1. intermetallic Ti5Fe4Ni (#123): DFT-PBEsol lowest optical phonon at the zone centre (negative if imaginary) 68.53 cm⁻¹
2. Ca4AgSnN2 (calcium silver tin nitride) (#38): PET-OMAD-S (machine-learned potential) (remark: without LO-TO splitting) top optical phonon 470 cm-1
3. Sn6S2PoTe3 (#12), +1.5% uniaxial strain parallel to [010]: DFT-PBEsol volume 29 Å³/atom
4. CuAu-ordered In0.5Ga0.5P (#115): DFT-r2SCAN calculated band gap 1.4 eV; vs lab value: In0.5Ga0.5P (alloy, F-43m): band gap 1.9 eV (295 K)
5. CoNiAuAgSn4 (#8): DFT-HSE06 calculated band gap 0.0 eV
6. CuAgBiF8 (Cm), -2.25% uniaxial strain along [100], other dimensions held: DFT-r2SCAN net moment 0.1 μB/atom
7. Cs6H4ClF (C2/m): DFT-PBEsol mean electron mass 0.53 m_e
8. intermetallic Zr3Ti2VCu2 (#5): PET-OMat-S (machine-learned potential) energy of formation 0.0 eV/atom
9. intermetallic UAgGa (#194): SevenNet-0 (machine-learned potential) elastic constant C44 26.72 GPa, Poisson's ratio (Hill average) 0.320, longitudinal speed of sound in a polycrystal 2.983 km/s, transverse speed of sound in a polycrystal 1.534 km/s, elastic Debye temperature 188.9 K
10. intermetallic Sr5Pt2Sn (#140): DFT-PBEsol elastic constant C33 47.06 GPa, elastic constant C44 20.60 GPa, Poisson's ratio (Hill average) 0.289, longitudinal speed of sound in a polycrystal 3.065 km/s, transverse speed of sound in a polycrystal 1.669 km/s, elastic Debye temperature 175.6 K
11. C5H13Cl3N2Mg (#4): HSE06+D3 mean electron mass 1.08 m_e
12. L12-ordered Fe3Pt: RPA@PBEsol (remark: doubtful: it includes the strain energy of another functional's geometry) energy relative to the P2/m structure -0.15 meV/atom
13. V9Nb2 (C2/m), at 6 GPa: vdW-DF3-opt2 density of states within about 0.4 eV of the Fermi level 1.556 states/eV per atom
14. PoBiBr (#156): PET-MAD-S 1.6+D3(BJ) (machine-learned potential) shear modulus (Hill average) 11.89 GPa, Young's modulus (Hill average) 30.78 GPa, elastic constant C11 48.35 GPa, elastic constant C12 15.86 GPa, elastic constant C13 17.84 GPa, elastic constant C33 30.18 GPa
15. La3Cu3Sb4 (lanthanum copper antimonide) (#220), biaxial ε_∥ = +1.5%, (110) plane: vdW-DF2 calculated band gap 0.4 eV
16. RuTaO4 (P2/c): DFT-PBEsol net moment 0.2 μB/atom